Computed values

Mn4S3Te (space group Cm); PET-OMat-S (machine-learned potential) (remark: not the ground state); lowest optical phonon at the zone centre (negative if imaginary): 38.09 cm⁻¹
Nb3SeTe8 (space group C2/m); rVV10; volume: 29.0 Å³ per atom
MoTiGe4 (space group Cmmm); SevenNet-0 (machine-learned potential); energy of formation: -0.28 eV per atom
Al3In3P5As (space group Cm); HSE; lowest optical phonon at the zone centre (negative if imaginary): 60.13 cm⁻¹
MgGeN2 (space group R-3m); TASK; theoretical band gap: 3.85 eV [lab value: MgGeN2 (Pna21): band gap 4.28 eV (film, optical transmittance)]
SnSi3 (space group Pmmn); WC; theoretical smallest direct gap: 0.333 eV
Co2NiGeSi2 (space group P4mm), at the lattice parameters of RuCo2GeSi2; GGA-PBEsol (remark: without LO-TO splitting); top optical phonon: 348 cm⁻¹
CdScKF6 (space group P312); HSE; energy of formation: -3.29 eV per atom
wurtzite BeO (space group P6_3mc), under biaxial strain of +2% in the (10-10) plane; GGA-PBEsol; static permittivity: 7.4 [lab value: unstrained BeO (P63mc): static permittivity 6.6 (at 10 GHz)]
Co7Cu (space group Fm-3m); PET-OMat-S (machine-learned potential) (remark: without LO-TO splitting); top optical phonon: 276 cm⁻¹
InNi2Pd (space group P4/mmm); GGA-PBEsol; bulk modulus: 174 GPa
ordered In0.8Al0.2As0.4P0.6 (space group Imm2); SOGGA; hole mass (harmonic mean over directions): 0.119 m_e
ordered Ga0.2Sc0.4In0.4N (space group C2/m); r²SCAN; elastic Debye temperature: 627.9 K
SnHgCu2Se2Te2 (space group Fmm2), +0.5% strain applied along the [010] axis; HSE (remark: doubtful); theoretical smallest direct gap: 0.245 eV
Pd2NiTi (space group P4/mmm), at p = 6 GPa; GGA-PBEsol (remark: without LO-TO splitting); top optical phonon: 249 cm⁻¹
Ag2CsBr3 (space group Immm); GGA-PBEsol; mean electron mass: 0.26 electron masses